Calculated properties

r2SCAN predicts that a neutral Hf vacancy defect in HfRh$_{2}$Sn$_{2}$ (I4/mmm) (Hf-rich) has an E$_{form}$ of 1.66 eV.

r2SCAN+rVV10 predicts that Ag$_{3}$Sn$_{2}$Si$_{3}$P$_{6}$ (I$\bar{4}$3m) has a bulk elastic modulus of 80 GPa.

RPBE gives the (010) surface of Cu$_{2}$GeSe$_{2}$S (Imm2) an E$_{ads}$(O) from RPBE of 2.17 eV, a RPBE E$_{ad}$(CO) of -0.44 eV and an energy of adsorption of O minus that of CO using the Hammer–Hansen–Nørskov revised PBE (RPBE) functional of 2.61 eV.

r2SCAN gives palladium monosilicide (PdSi) (P4/nmm) a mean atomic volume of 14.2 A^3/atom. Experimentally, PdSi (Pnma) has a volume of 14.51 Å³/atom (diffraction).

HSE06 predicts that SrCdSiSe$_{4}$ (Ama2) has a formation energy of -1.12 eV per atom.

TDDFT on the F centre (PBE0, in an embedded cluster) gives PbFCl-type barium fluoroiodide a TDDFT ⟨E$_{abs}$⟩ of the F center of 2.31 eV, a lowest F-center absorption energy (TDDFT) of 2.274 eV and a F-centre absorption band splitting by time-dependent density functional theory of 0.10 eV.

r2SCAN predicts that V2Rh5Ge (P4/mmm) has a formation energy of -0.43 eV per atom.

r2SCAN+rVV10 predicts that the (101) surface of Au$_{2}$(SeO$_{3}$)$_{2}$(SeO$_{4}$) (Cmc2$_{1}$) (remark: may be polar) has a specific surface energy of 0.45 J/m^2.

r2SCAN gives the (210) surface of Ru$_{2}$Ge (Pnma) an E$_{ads}$ of H$_{2}$O (r2SCAN) of -0.52 eV, an E$_{ads}$ of NH$_{3}$ (r2SCAN) of -0.99 eV and an adsorption energy of H$_{2}$O relative to that of NH$_{3}$ at the r²SCAN level of 0.461 eV.

HSE06 predicts that BeCdSi2P4 (I-4) has a B (HSE06) of 91 GPa, a modulus of rigidity from HSE06 of 56 GPa and a Young's modulus E from the HSE06 hybrid functional of 140 GPa.

r2SCAN gives Sc$_{11}$Ga$_{20}$MoO$_{48}$ (F222) a ρ of 5.37 g/cm^3, a decomposition energy ΔE$_{d}$ (compound minus competing phases) of 73 meV per atom and a cohesion energy of 5.66 eV per atom.

HSE06 gives NaFeSnO$_{4}$ (Pmc2$_{1}$) a calculated minimum direct energy gap of 3.66 eV, a ρ of 5.52 g/cm^3 and a decomposition energy ΔE$_{d}$ (compound minus competing phases) of 29 meV per atom.